Calculated properties

At the DFT-r2SCAN level, NaNiFeO3 [P21/m] shows a magnetic moment of 0.00 Bohr magnetons per atom.
At the r²SCAN+U level, monoclinic CuMnF4 [C2/m] shows a D_calc of 4.38 g/cm3 and a signed distance to the hull of all other phases (positive above) of -5 meV atom⁻¹.
According to r²SCANh, hexagonal Ba2Sr2Nb2O9 [P63/m] has a calculated minimum direct band gap of 5.01 eV, a D_calc of 5.33 g/cm3 and a signed distance to the hull of all other phases (positive above) of 21 meV atom⁻¹.
According to r²SCAN+rVV10, KLuTe2 [P63/mmc] has a D_calc of 5.76 g/cm3, a signed distance to the hull of all other phases (positive above) of 8 meV atom⁻¹ and an atomization energy per atom of 4.20 eV per atom.
At the DFT-r2SCAN level, Ni7Be6P2 [R-3m] shows a mean atomic volume of 9.5 Å3/atom.
According to DFT-HSE06, rhombohedral Cs3Sb7 [R-3] has a calculated VBM–CBM gap of 1.42 eV.
At the DFT-PBE level, MnNi3Ge [P4/nmm] shows a maximum atomic magnetic moment μ_max of 3.06 Bohr magnetons, a volume magnetization μ_0M of 0.00 T, a Fermi-level spin polarization magnitude of 0.0 % and a min(E_non-FM) − E_FM of -322 meV per magnetic atom.
According to DFT-PBE, orthorhombic K2PtP2 [Cmcm] has a mean atomic volume of 28.0 Å3/atom.
According to r²SCAN+U, Na7Fe2O2Cl9 [C2/m] has a ΔH_f of -1.82 eV per atom.
At the r²SCAN+rVV10 level, trigonal RbCrTe2 [P-3m1] (remark: the magnetic order is undecided) shows a magnetic moment of 0.00 Bohr magnetons per atom.
At the DFT-HSE06 level, rhombohedral AgRhS2 [R-3m] shows a calculated minimum direct band gap of 2.13 eV.
According to r²SCAN+rVV10, tetragonal RbAg5S3 [P4/nbm] has a ΔH_f of -0.36 eV per atom.
According to a search for the first decomposition (r²SCAN+U), in part estimated by learned potentials, orthorhombic RbBaCrO4 [Ama2] (remark: the crystal is unstable) has a reaction energy for O2 evolution of 3.39 eV per molecule.
At the DFT-r2SCAN level, monoclinic BaBeSiO4 [Cm] shows a mean atomic volume of 13.7 Å3/atom.
At the DFT-r2SCAN level, monoclinic MoBr6Cl2 [P21/m] shows a ΔH_f of -0.47 eV per atom.
At the r²SCAN+U level, triclinic Na3Ni4O8 [P1] shows a D_calc of 4.67 g/cm3 and a signed distance to the hull of all other phases (positive above) of 7 meV atom⁻¹.
At the DFT-r2SCAN level, Na2IrC2 [P-3m1] shows a D_calc of 4.59 g/cm3, a signed distance to the hull of all other phases (positive above) of 206 meV atom⁻¹, an atomization energy per atom of 4.70 eV per atom and an electronic density of states at the Fermi level N(E_F) of 0.20 per eV per atom.
At the r²SCAN+rVV10 level, tetragonal barium bismuthate [I4/m] shows a mean atomic volume of 16.4 Å3/atom. In experiments on BaBiO3 (C2/m), the volume is 16.51 Å³/atom (diffraction).
According to r²SCAN+rVV10, rhombohedral NaLuMgSe3 [R3m] has a mean atomic volume of 24.8 Å3/atom.
According to DFT-r2SCAN, RbFe2S3 [Cmcm] has a D_calc of 3.36 g/cm3, a signed distance to the hull of all other phases (positive above) of -41 meV atom⁻¹ and an atomization energy per atom of 4.09 eV per atom.
According to r²SCAN+rVV10, MgMnS2 [Imm2] has a mean atomic volume of 17.3 Å3/atom.
At the DFT-PBE level, (H3O)YF4 [Cc] shows a mean atomic volume of 10.6 Å3/atom.
According to DFT-HSE06, monoclinic Mg3OsH6 [Cc] has a calculated VBM–CBM gap of 1.92 eV.
At the r²SCAN+U level, orthorhombic V2SiO5 [Fddd] shows a largest altermagnetic band splitting of 0.16 eV, a mean altermagnetic spin-splitting energy ⟨ΔE⟩ of 0.044 eV and a stabilization energy of the best altermagnetic state over the best non-altermagnetic state of 0.6 meV per magnetic atom.
At the DFT-PBE level, Heusler ScPd2In [Fm-3m] shows a mean atomic volume of 17.9 Å3/atom.
At the r²SCAN+rVV10 level, rhombohedral RbLuTe2 [R-3m] shows a mean atomic volume of 35.5 Å3/atom.
At the DFT-r2SCAN level, rhombohedral Ta3C2N [R3m] shows a magnetic moment of 0.00 Bohr magnetons per atom.
According to DFT-PBE, Re3PtB5 [P3m1] has a mean atomic volume of 10.3 Å3/atom.
At the DFT-r2SCAN level, C16 Zr2Ni [I4/mcm] shows an elastic shear modulus of 18 GPa and a Young's modulus (Y) of 51 GPa. When Zr2Ni (I4/mcm) is measured, the Young's modulus is 76.82 GPa (polycrystal, film, nanoindentation).
At the optB86b-vdW level, Pt2Te3 [R-3] shows a mean atomic volume of 24.6 Å3/atom. In experiments on Pt2Te3 (R-3m), the volume is 23.54 Å³/atom (diffraction).
At the DFT-PBE level, cubic Fe2CoRh [Fm-3m] shows a D_calc of 8.99 g/cm3, a signed distance to the hull of all other phases (positive above) of 43 meV atom⁻¹, an atomization energy per atom of 5.16 eV per atom and an electronic density of states at the Fermi level N(E_F) of 0.96 per eV per atom.
At the r²SCAN+D3 level, rhombohedral (H3O)MgF3·6H2O [R3] shows a mean atomic volume of 8.2 Å3/atom.